First-principles data

| crystal | space group | functional | r2SCAN Reuss-averaged bulk modulus at 300 K [GPa] | measured |
|---|---|---|---|---|
| Y5BiTe5 | C2/m | r2SCAN+rVV10, Reuss's bound at 300 K | 50.2 | - |
| BaCaO2 | No. 166 | r2SCAN, Reuss's bound at 300 K | 84.6 | - |
| Ti3GeN2 | No. 194 | r2SCAN, Reuss's bound at 300 K | 197.2 | - |
| Y2SbSe | No. 59 | r2SCAN+rVV10, Reuss's bound at 300 K | 70.6 | - |
| TiNb2C2 | R-3m | r2SCAN, Reuss's bound at 300 K | 228.6 | - |
| Zr2AlSi | No. 38 | r2SCAN, Reuss's bound at 300 K | 124.2 | - |
| Y2Cu3Ga5 | No. 72 | r2SCAN, Reuss's bound at 300 K | 94.8 | - |
| rocksalt MnN | No. 225 | r2SCAN, Reuss's bound at 300 K | 193.4 | MnN (I4/mmm): bulk modulus 173 GPa (powder, X-ray diffraction in a diamond anvil cell) |
| ScHf2N3 | No. 164 | r2SCAN, Reuss's bound at 300 K | 246.3 | - |
| Zr5Sn3N | No. 193 | r2SCAN, Reuss's bound at 300 K | 121.6 | - |
| Bi2Al4O9 | No. 55 | r2SCAN, Reuss's bound at 300 K | 117.8 | bulk modulus 122 GPa (synchrotron powder XRD in diamond anvil cell) |
| Ca4LaTe5 | No. 139 | r2SCAN+rVV10, Reuss's bound at 300 K | 43.1 | - |
| TiIrSi | Pnma | r2SCAN, Reuss's bound at 300 K | 216.1 | - |
| La2YO3 | No. 164 | r2SCAN+rVV10, Reuss's bound at 300 K | 132.5 | - |
| Sc3MgRu2 | P4/mmm | r2SCAN, Reuss's bound at 300 K | 75.7 | - |
| SrY2O4 | No. 62 | r2SCAN, Reuss's bound at 300 K | 115.4 | - |
| FeB-type HfSi | No. 62 | r2SCAN, Reuss's bound at 300 K | 153.8 | - |
| Dy2NiSb4 | No. 115 | r2SCAN+rVV10, Reuss's bound at 300 K | 75.5 | - |
| ScAlGe | No. 63 | r2SCAN, Reuss's bound at 300 K | 90.7 | - |
| Sr-åkermanite (Sr2MgSi2O7) | No. 113 | r2SCAN, Reuss's bound at 300 K | 90.3 | bulk modulus 107 GPa (high-pressure synchrotron X-ray diffraction) |
| Y4TlS2 | No. 63 | r2SCAN, Reuss's bound at 300 K | 73.7 | - |
| Sc3RhO | No. 63 | r2SCAN, Reuss's bound at 300 K | 117.3 | - |
| HoIn | Pm-3m | r2SCAN, Reuss's bound at 300 K | 60.1 | - |
| ferroelectric LiNbO3 | No. 161 | r2SCAN, Reuss's bound at 300 K | 106.8 | bulk modulus 117.38 GPa (trigonal, single crystal, 298 K, Hill average of single-crystal constants, adiabatic, ultrasonic pulse) |